BaCa2PN [P63/mmc], gap: G0W0, wavelength: 248, period: 100, width: 30, height: 150 by r2SCAN with the gap of G₀W₀@r2SCAN, with independent particles => refractive index n of the film at 248 nm 2.64, k<sub>film</sub>(248 nm) 2.06
NbSi2P4 [R3m] by r2SCAN+D4 => average volume per atom 19.3 A^3/atom
Ge2SeS [Pmn21] by r2SCAN+rVV10 => calculated energy band gap 1.20 eV; vs observed: Ge2SeS (alloy, Pnma): band gap 1.38 eV (polarised absorption and photoreflectance)
Sn<sub>2</sub>Cd<sub>2</sub>GeTe<sub>3</sub>SeS [P3m1, #156] by r2SCAN, on the structure from r2SCANh, of the electrons alone, at long wavelengths => r2SCAN refractive index 3.917, optical birefringence from the r2SCAN functional 0.660
Ba2LaAu2Zn [P4/mmm], spin-orbit: if heavy by Eliashberg theory (on r2SCAN's linear response, with PBEsol's spin-orbit correction) => r2SCAN superconducting coherence length in the clean limit, including any spin-orbit correction 250 nm, relative spread of the superconducting gap over the Fermi surface (r2SCAN, with any SOC correction) 36 %, λ × mean-squared phonon energy 45 meV²
OsO<sub>2</sub> [P4<sub>2</sub>/mnm, #136] by r2SCAN => ΔH<sub>f</sub> -1.06 eV/atom; vs observed: formation enthalpy -295 kJ/mol (tetragonal, 298 K)
MgNi [P4/mmm] by r2SCAN => line resistivity at 8 nm linewidth and 300 K (square cross-section, r2SCAN) 10.1 μΩ cm
NaKSb<sub>2</sub>Se<sub>2</sub>S<sub>2</sub> [P1, #1] by at 0 K, r2SCAN+rVV10 => maximum clamped Pockels coefficient r^S 37.06 pm/V, highest clamped EO figure of merit n³r 1004.1 pm/V, best-direction ratio of clamped n³r to the dielectric constant along the field 61.77 pm/V
AuInO2 [R-3m] by r2SCAN => D<sub>calc</sub> 9.68 g/cm^3, cohesive energy (E<sub>coh</sub>) 4.05 eV/atom
WLiN<sub>2</sub> [P6<sub>3</sub>/mmc, #194] by PBEsol => average volume per atom 9.5 A^3/atom
wurtzite SiC, temperature: 300, grain: 20 by Boltzmann equation in r2SCAN => average κ<sub>L</sub> at 300 K (BTE, r2SCAN) 477.53 W/mK, minimum principal component of κ<sub>ph</sub>(300 K) from the BTE at the r²SCAN level 428.95 W/mK, lattice thermal conductivity anisotropy ratio κ<sub>max</sub>/κ<sub>min</sub> at 300 K (BTE, r2SCAN) 1.17, average phonon linewidth-to-frequency ratio at 300 K from the Boltzmann transport equation with r2SCAN 0.13 %, ratio of coherence conductivity κ<sub>c</sub> to total lattice thermal conductivity κ<sub>L</sub> at 300 K (BTE with the r2SCAN functional) 0.01 %, average lattice thermal conductivity at 300 K for a grain size of 20 nm (r2SCAN) 34.4 W/mK; vs observed: SiC (α, P63mc): thermal conductivity 490 W/(m K) (300 K)
LaSiAsO<sub>6</sub> [P-6c2, #188] by r2SCAN => modulus of elasticity in shear 75 GPa, Young's modulus 197 GPa